formula  space group  case  experimental value  method  remark  electron affinity [eV]
gallium telluride  R3m, no. 160  two-dimensional structure, 2 layers  -  PBE+D3(BJ)  doubtful  4.00
Ga3AsSb2  I-4m2  (100) surface, 8.4 Å film  -  DFT-LDA  -  4.34
BiSbTe₃  P2₁/m, no. 11  two-dimensional structure, 2 layers  -  PBE+D3(BJ)  -  4.34
Ga₆TeS₂Se₃  -  two-dimensional structure  -  DFT-LDA  doubtful  4.20
GeSiCSn  P3m1, no. 156  (112̄0) surface plane, 7.4 Å film  -  AM05  -  4.12
wurtzite AgBr  P63mc  (11-20) surface, 17.4 Å film  AgBr (Fm-3m): electron affinity 3.5 eV (approximate value)  DFT (PBE)  -  4.64
beta-Ga2O3  C2/m  (100) surface, 11.8 Å film  electron affinity 4 eV (single crystal, (100) face, photoemission spectroscopy)  HSE06@PBE  -  4.13
BiSb3S3Te3  -  neutral S-on-Te antisite (site 1 of 3) in a sheet, 20-atom cell  -  HSE06@PBE  doubtful  4.75
ordered Al₀.₅Ga₀.₅P  P3m1, no. 156  (112̄0) surface plane, 9.7 Å film  -  MS2  -  3.87
zinc-blende GaP  F-43m  (110) surface, 3.9 Å film  electron affinity 3.74 eV ((110) face, photoemission ionisation energy less the band gap)  DFT (PBE)  -  3.70
ordered Sn₀.₇₅Ge₀.₂₅Se₂  P2/m, no. 10  two-dimensional structure, 2 layers  -  r²SCAN+D3(BJ)  -  5.53
HInO₂  Pmn2₁, no. 31  (100) surface plane, 4.9 Å film  -  PBE0@PBE  -  3.75
indium oxide  C2/m, no. 12  (100) surface plane, 5.8 Å film  In2O3 (Ia-3): electron affinity 4.45 eV  DFT (PBE)  -  5.44
magnesium telluride  -  thin film exposing the (112̄0) face, about 9 Å thick  -  HSE06 hybrid DFT  -  2.98
rock-salt lithium chloride  Fm3̄m, no. 225  (001) surface plane, 7.7 Å film  -  DFT (PBEsol)  -  1.19
InGa₂P₃  I4̄m2, no. 119  (100) surface plane, 7.9 Å film  -  DFT (PBEsol)  -  4.18